Calculated properties

orthorhombic B4 Fe7 Ni1 (Cmm2, orthorhombic)
functional: DFT (r2SCAN)
net spin moment: 1.35 μB/atom

monoclinic Ba1 O9 Si3 V1 (Cc, monoclinic)
functional: PBE+U
net spin moment: 0.07 μB/atom

orthorhombic Al7 Co1 Cu4 Ir4 (Cmm2, orthorhombic), -0.75% equibiaxial strain in (100)
functional: DFT (LDA)
net spin moment: 0.12 μB/atom

rhombohedral Co2 Mn3 O8 Sb1 (R-3m, rhombohedral)
functional: PBE+U
net spin moment: 0.57 μB/atom

rhombohedral Al4 Co1 Ni2 Ru1 (R-3m, rhombohedral), +0.8% equibiaxial strain in (0001)
functional: revPBE
net spin moment: 0.16 μB/atom

rhombohedral Cu1 Mn3 O12 V4 (R-3, rhombohedral)
functional: PBE+U
net spin moment: 0.90 μB/atom

cubic C1 Hg1 Ru3 (Pm-3m, cubic), -1% strain applied along the [110] axis
functional: DFT (r2SCAN)
remark: doubtful
net spin moment: 0.44 μB/atom

triclinic Ca1 Cr3 O12 V4 (P-1, triclinic)
functional: PBE+U
net spin moment: 0.80 μB/atom

MnSe (R-3m), -2% biaxial strain in the (0001) plane
functional: WC
net spin moment: 0.00 μB/atom

trigonal C1 Cr1 N2 Zr2 (P-3m1, trigonal)
functional: DFT (PBE)
net spin moment: 0.39 μB/atom

hexagonal Cr1 Cs1 F6 K1 (P63mc, hexagonal)
functional: PBE+U
net spin moment: 0.22 μB/atom

cubic In1 Mn1 Ni2 (Fm-3m, cubic), constrained to the MnCu2In lattice
functional: PW91
net spin moment: 1.10 μB/atom
expt.: unstrained In1 Mn1 Ni2 (Fm-3m): saturation moment per atom = 1.1 μB (powder, ground-state spontaneous magnetisation)